Sn2GeSi11C2 (space group #8) / optB88-vdW (remark: doubtful: it includes the strain energy of another functional's geometry) / mixing enthalpy with respect to Cm Ge3Si11C2 and Cm Sn3Si11C2: 35.55 meV/atom
CdZnTe2 (space group #1), neutral V_Te (site 4 of 4), 32-atom cell, from the pure elements / PET-MAD-S 1.6+D3(BJ) (machine-learned potential) / defect formation enthalpy ΔHf: 3.1 eV
SnPtSSe3 (space group #156), Cl_Se (site 1 of 3), 1 in 12 / PBE+D3(BJ) (remark: doubtful) / density of states N(E) averaged over approximately EF ± 0.4 eV: 0.223 states/eV per atom
TiGeSi2O8 (space group #71), P_O (next to 2 Si and 1 Ti), 1 in 24 / DFT-r2SCAN / calculated max. energy gap near EF: 0.229 eV / calculated HOMO-LUMO energy gap ΔEHL: 0.229 eV
ZnGeN2 (space group #160), (11-20) surface plane, 8.0 Å film / DFT-PBEsol / calculated E_gap: 0.4 eV [observed: bulk ZnGeN2 (Pna21): band gap 3.4 eV (photoluminescence)]
Mg2Cd4Te5S (space group #8) / PBE0@PBE / calculated E_gap: 2.5 eV
SnS (space group #62), (010) surface plane, 4.0 Å film / DFT-HSE06 / ionization potential: 5.6 eV [observed: SnS (Pnma): ionisation energy 4.71 eV (single crystal, 300 K, XPS)]
melilite-type Sr2MgSi2O7 / HSE06@PBE / calculated E_gap: 6.3 eV [observed: optical gap 7.0 eV (roughly, between 10 K and room temperature, from the excitation spectra of Eu²⁺)]
Ga4Al2P5N (space group #5), neutral Al_i, 36-atom cell, from the pure elements / DFT-r2SCAN / defect formation enthalpy ΔHf: 3.4 eV
D019 Ni3Sn, (10-10) surface plane, 9.1 Å film / DFT-PBEsol / calculated E_gap: 0.0 eV [observed: bulk Ni3Sn (P63/mmc): band gap 0 eV (a metal, no gap)]
In4P2AsSb (space group #111), Te_Sb, 1 in 4 / revTPSS (remark: doubtful: it includes the strain energy of another functional's geometry) / ΔE_sub: 0.0 eV
Bi2TeSe (space group #166), (11-20) surface plane, 4.7 Å film / DFT-PBEsol / electron affinity (EA): 4.2 eV
Sb2S3 (space group #166), atomically thin sheet, 2 layers / PBE+D3(BJ) / ionization potential: 5.6 eV
TaNi2 (space group #139) / DFT-PBEsol / a-axis length: 3.135 Å / c: 7.795 Å / crystal density: 12.93 g/cm^3 / mean NN distance: 2.569 Å / minimum atomic pair distance r_min: 2.569 Å [observed: a = 3.154, c = 7.905 Å (diffraction)]
Na3TaS4 (space group #215), neutral V_S, 32-atom cell, from the pure elements / DFT-PBEsol / defect formation enthalpy ΔHf: 3.7 eV
PbSnO2 (space group #129), atomically thin sheet, 4 layers / PBE+D3 / electron affinity (EA): 2.7 eV